Computed values

Q: What does rVV10 give for Cs2SnP2Se6 in P21/c?
A: The a is 10.152 Å, the lattice constant b is 13.074 Å, the unit-cell parameter c is 11.035 Å and the β angle is 93.44 deg.

Q: What does rev-vdW-DF2 give for α-MoO3 in Pnma, orthorhombic?
A: The a is 14.258 Å, the lattice constant b is 3.698 Å and the unit-cell parameter c is 3.908 Å.
As measured, MoO3 (Pnma) has a = 13.855, b = 3.696, c = 3.963 Å (diffraction, on the paper's own axes).

Task: estimate the HSE06 hybrid DFT result for L12 Pd3La.
Answer: a 4.201 Å
In the lab, it shows a = 4.234 Å (diffraction).

Q: What does optB86b-vdW give for cubic SrN2O6 in Pa-3, cubic?
A: The a is 7.753 Å.
In the lab, it shows a = 7.83 Å (G2_1 type, cubic).

Task: estimate the revPBE result for orthorhombic MgCaSi in Pnma, orthorhombic.
Answer: a 7.535 Å, lattice constant b 4.462 Å and unit-cell parameter c 8.392 Å
Experimentally, it has a = 7.476, b = 4.426, c = 8.301 Å (powder XRD, on the paper's own axes).

Q: What does r2SCAN meta-GGA give for ThSi2-type BaGe2 in I41/amd?
A: The a is 4.793 Å and the unit-cell parameter c is 14.722 Å.
When it is measured, a = 4.769, c = 14.737 Å.

Task: estimate the rev-vdW-DF2 result for tetragonal Ti2Na2As2O in I4/mmm, tetragonal.
Answer: a 4.046 Å and unit-cell parameter c 15.230 Å
Experimentally, Ti2Na2As2O (I4/mmm) has a = 4.079, c = 15.316 Å (anti-K2NiF4 type, 280 K, powder neutron diffraction).

Task: estimate the DFT-LDA result for double perovskite TaYSr2O6.
Answer: a 5.716 Å, lattice constant b 5.814 Å, unit-cell parameter c 9.914 Å and β angle 125.00 deg

Task: estimate the DFT-LDA result for orthorhombic Nb2Bi2SrO9 in Cmc21, orthorhombic.
Answer: a 24.559 Å, lattice constant b 5.486 Å and unit-cell parameter c 5.482 Å
As measured, Nb2Bi2SrO9 (Cmc21) has a = 25, b = 5.506, c = 5.506 Å (diffraction, on the paper's own axes).

Q: What does OFR2 give for spinel Cr2HgSe4?
A: The a is 10.714 Å.
As measured, it has a = 10.753 Å (cubic).

Task: estimate the PBE0 result for rock-salt MnO in Fm-3m, cubic.
Answer: a 4.429 Å
In the lab, MnO (Fm-3m) shows a = 4.426 Å (rock salt, 298 K, X-ray diffraction).

Task: estimate the r2SCAN meta-GGA result for orthorhombic Cs2SO4.
Answer: a 8.292 Å, lattice constant b 6.271 Å and unit-cell parameter c 10.975 Å
Measurements on it find a = 8.218, b = 6.244, c = 10.916 Å (diffraction, on the paper's own axes).

Q: What does AM05 give for KPb2Cl5 in P21/c (remark: it relaxed far from the starting structure)?
A: The a is 8.854 Å, the lattice constant b is 8.067 Å, the unit-cell parameter c is 12.609 Å and the β angle is 90.19 deg.

Task: estimate the vdW-DF-cx result for matlockite-type SrClF in P4/nmm.
Answer: a 4.099 Å and unit-cell parameter c 6.938 Å
When it is measured, a = 4.126 Å (PbFCl type).

Task: estimate the DFT (PBEsol) result for monoclinic AuTeI in P21/c, monoclinic.
Answer: a 7.239 Å, lattice constant b 7.678 Å, unit-cell parameter c 7.316 Å and β angle 105.91 deg
As measured, it has a = 7.313, b = 7.624, c = 7.255 Å (crystal structure determination, on the paper's own axes).

Q: What does PBE+D3 give for CuV2S4 in Fd-3m?
A: The a is 9.696 Å.
In experiments on CuV2S4 (Fd-3m), a = 9.8 Å (cubic spinel).